perovskite LaNiO3 in R-3c, No. 167
functional: HSE06 hybrid DFT
volume per atom: 11 Å³/atom
experiment: volume = 11.25 Å³/atom (diffraction)